Computed values

Crystal  Space group  Case  measured  Method  Result
NaCl-type FeN  -  -  -  r²SCAN  maximum magnetic moment on an individual atom 3.58 μB; magnetization 0.00 T; spin polarization ratio at the Fermi energy (absolute value) 0.00 %; min(E_non-FM) − EFM -62.4 meV per magnetic atom
V2P  P-62m  (11-21) surface  -  r²SCAN  surface energy 1.90 J m⁻²
Ta4N (tantalum nitride)  C2/m, monoclinic  compare: mixture  -  BEEF-vdW  formation energy calculated with the BEEF-vdW functional -0.502 eV atom⁻¹; BEEF-vdW ensemble spread in E_form 0.081 eV atom⁻¹; ensemble spread of the energy of decomposition into competing phases 8 meV atom⁻¹; fraction of ensemble samples in which its formation from the competing phases is energetically favourable 33 %
SrLa2NiTe5 (strontium lanthanum nickel telluride)  P4/nmm, tetragonal  -  -  r²SCAN  average volume per atom 31.2 A^3/atom
Sr3BiO5 (strontium bismuth oxide)  P1, triclinic  -  -  r²SCAN  computed minimum direct band gap 2.37 eV
CaB2O4  P21, monoclinic  -  -  r²SCAN  modulus of rigidity (G) 111 GPa; Young's modulus 274 GPa
In5Ge3  P-4m2  -  -  r²SCAN  net magnetization 0.00 μ_B/atom
CaNb2S6  P-62m  -  -  r²SCAN  density 3.28 g cm⁻³; energy above the lowest-energy combination of other phases 203 meV atom⁻¹; E_coh 4.80 eV atom⁻¹; total density of states (TDOS) at EF 0.15 per eV per atom
YAl3Se6 (yttrium aluminum selenide)  P21/c, monoclinic  -  -  r2SCAN+rVV10  net magnetization 0.00 μ_B/atom
V2HF3  Amm2, orthorhombic  -  -  r²SCAN  formation energy from the elements -2.31 eV atom⁻¹
BaZnPtTe3 (barium zinc platinum telluride)  Pnma, orthorhombic  -  -  r²SCAN  density 7.02 g cm⁻³; energy above the lowest-energy combination of other phases 133 meV atom⁻¹; E_coh 3.58 eV atom⁻¹
MgB2O4  Cmce, orthorhombic  -  -  r²SCAN  average volume per atom 7.8 A^3/atom
Mg2Pt2H  Cmce  -  -  GGA-PBEsol  average volume per atom 13.0 A^3/atom
CoWO3(BO3)  P1, triclinic  -  -  r2SCAN+U  formation energy from the elements -1.92 eV atom⁻¹
CuMgOF2  P1, triclinic  -  -  r²SCAN  formation energy from the elements -2.57 eV atom⁻¹
Ga2GeO5  Cmcm  -  -  r²SCAN  formation energy from the elements -1.93 eV atom⁻¹
Cr2ZnN (chromium zinc nitride)  P63/mmc, hexagonal  -  -  GGA-PBEsol  formation energy from the elements -0.32 eV atom⁻¹
La3Au5Si2 (lanthanum gold silicide)  Cm, monoclinic  -  -  r²SCAN  formation energy from the elements -0.83 eV atom⁻¹
GaGeTe  R-3m, rhombohedral  -  -  vdW-DF3-opt2  net magnetization 0.00 μ_B/atom
Pa-Ni-Al compound PaNi2Al3  P6/mmm, hexagonal  -  -  r²SCAN  formation energy from the elements -0.60 eV atom⁻¹
Ca2SCl2  R-3m, rhombohedral  -  -  the RPA on formation and cohesion (on r2SCAN's orbitals)  RPA-calculated E_form -2.59 eV atom⁻¹; RPA cohesive energy 4.23 eV atom⁻¹
Ag2Th2N2TeSe  R3m, rhombohedral  -  -  r²SCAN  density 8.84 g cm⁻³; energy above the lowest-energy combination of other phases 111 meV atom⁻¹; E_coh 5.30 eV atom⁻¹
Ce-Ir compound CeIr2  Fd-3m, cubic  compare: elements  -  RPBE  V_RPBE 18.77 A^3/atom; E_form (GGA-RPBE) -0.777 eV atom⁻¹; maximum local magnetic moment (RPBE) 0.00 μB
Ba2La2NbAs5  P21/m  -  -  r²SCAN  formation energy from the elements -1.34 eV atom⁻¹
Al2RuO5 (aluminum ruthenium oxide)  Cmcm, orthorhombic  -  -  r²SCAN  maximum magnetic moment on an individual atom 0.89 μB; magnetization 0.00 T; min(E_non-FM) − EFM -120 meV per magnetic atom
ScMn3Si  P21/m  -  -  r²SCAN  net magnetization 0.00 μ_B/atom
LiCa6Ni5N6 (lithium calcium nickel nitride)  P2/m, monoclinic  double counting: fixed, bands: r2scan, kelvin: 600  -  r2SCAN+DMFT at 600 K with a fixed double counting  spectral weight on magnetic ions normalised to the total at the poorer edge of the DMFT energy gap, assigned 0 if there is no gap or a broad band sets it 0.00 %
Si3N4  Pmn21, orthorhombic  without spin polarization  Si3N4 (P63/m): volume = 10.39 Å³/atom (150 K, diffraction)  r²SCAN  average volume per atom 10.3 A^3/atom
InB  P-1  -  -  r²SCAN  formation energy from the elements 0.05 eV atom⁻¹
MnSiO3  P21/c  -  volume = 11.39 Å³/atom (diffraction)  r2SCAN+U  average volume per atom 11.5 A^3/atom
Cr5B4 (chromium boride)  P-4m2, tetragonal  compare: mixture  -  BEEF-vdW  formation energy calculated with the BEEF-vdW functional -0.429 eV atom⁻¹; BEEF-vdW ensemble spread in E_form 0.111 eV atom⁻¹; ensemble spread of the energy of decomposition into competing phases 10 meV atom⁻¹; fraction of ensemble samples in which its formation from the competing phases is energetically favourable 0.00 %
K2Mn2O3  P21/c  -  -  r2SCAN+U  modulus of rigidity (G) 25 GPa; Young's modulus 66 GPa